Calculated properties

HSE06@PBE run on alpha-SnS, (010) surface plane, 6.0 Å thick film finished: calculated band gap = 1.35 eV [measured: bulk SnS (orthorhombic, Pnma): band gap = 1.08 eV]
PBE0@PBE run on Y3In2Al3N8 [No. 8] finished: calculated band gap = 3.03 eV
AM05 run on Ta2O5 [No. 59], (010) surface plane, 19.5 Å thick film finished: calculated band gap = 0.90 eV [measured: bulk Ta2O5 (phase not stated): band gap = 4.0 eV]
GGA-PBEsol run on zinc-blende GaBi [No. 216], (110) surface plane, 8.9 Å thick film (remark: doubtful: the gap is so narrow that the bands may be crossed or inverted) finished: calculated band gap = 0.10 eV
LDA run on Nb2Se3 [No. 11], (010) surface plane, 5.2 Å thick film finished: calculated band gap = 0.29 eV [measured: bulk Nb2Se3 (P21/m): band gap = 0 eV (a metal, no gap)]
GGA-PBE run on Ca2NCl [No. 164], (11-20) surface plane, 5.4 Å thick film finished: calculated band gap = 0.45 eV
LDA run on Al3P2As [No. 156], (11-20) surface plane, 5.9 Å thick film finished: calculated band gap = 0.29 eV
HSE06@PBE run on HfSeS [P3m1], sheet, 3 layers finished: calculated band gap = 1.40 eV
vdW-DF-C09 run on ordered Zr0.5Ti0.5O2 [No. 13], (001) surface plane, 10.3 Å thick film finished: calculated band gap = 2.27 eV [measured: bulk Zr0.5Ti0.5O2 (alloy, Pbcn): band gap = 3.65 eV (diffuse reflectance at room temperature)]
HSE06@PBE run on Rb4MoSe4 [P-43m] (remark: doubtful: the k-points may have missed a band edge, or a crossing of bands) finished: calculated band gap = 1.37 eV
HSE06+D3(BJ) run on In3Al2As4Sb [No. 8], (010) surface plane, 8.5 Å thick film finished: calculated band gap = 1.70 eV
GGA-PBEsol run on ordered Hf0.5Zr0.5O2 [No. 65], (100) surface plane, 3.4 Å thick film finished: calculated band gap = 0.00 eV